r2SCAN predicts that Sb substituting for S (site 2 of 2) in AgGaS2 [Pna21] (1 in 16) (remark: doubtful) has a calculated largest energy gap near the Fermi level of 0.737 eV. Experimentally, AgGaS2 (Pna21) has a band gap of 2.7 eV (nanostructure, 295 K, optical absorption).
PET-OMat-S (machine-learned potential) gives Mo6C2AsP [Amm2, orthorhombic] an atomic volume of 13.4 Å³/atom.
MS0 gives Cu2NiTi [P2_1/m, monoclinic] a near-Fermi-level density of states (DOS, window half-width ≈ 0.2 eV) of 0.568 states/eV per atom.
r2SCAN gives Hf3Co2Cu3 [P-62m] a calculated energy gap of 0.00 eV.
RS-DDH gives scandium at the zirconium position in ZrLa2MgO6 [P2_1/c, monoclinic] (1 in 4) (remark: doubtful: the k-mesh, or the interpolation on it, may be too coarse) a calculated largest energy gap near the Fermi level of 5.607 eV and a calculated highest occupied to lowest unoccupied eigenvalue gap of 0.782 eV.
vdW-DF-C09 gives Se substituting for Te (site 5 of 7) in MgCd5ZnTe7 [R3m] (1 in 21) (remark: doubtful: it includes the strain energy of another functional's geometry) a substitution energy of -0.55 eV.
PBEsol gives In2BPAs2 [Imm2, orthorhombic] a formation energy from the elements of 0.12 eV per atom.
PBEsol predicts that iron at the palladium position (site 2 of 3) in vysotskite (PdS) (1 in 16) has a largest local magnetic moment (spin contribution) of 2.066 μ_B.
HSE06 predicts that a (100) slab of Co2CaP2 (about 8 Å thick (on the ordered crystal's own axes), with Sr for the outermost Ca) has a near-Fermi-level density of states (DOS, window half-width ≈ 0.2 eV) of 0.465 states/eV per atom.
PET-MAD-S 1.6 (machine-learned potential) gives GaIn3Tl4C6 [Pm, monoclinic] (remark: doubtful: the cell and its end members may not have kept one structure) an E_mix (ref. In3Ga5C6 and Tl5In3C6, both Pm) of 29.02 meV atom⁻¹.
HSE06 gives a (10-10)-oriented surface of V2TiBaO8 [P-3m1, trigonal] (9.5 Å film) a γ_surf of 1.08 J/m².
PBEsol predicts that a (101)-oriented surface of ordered LaGa0.8Al0.2 [P4/mmm, tetragonal] (10.9 Å film) has an electron work function of 3.23 eV.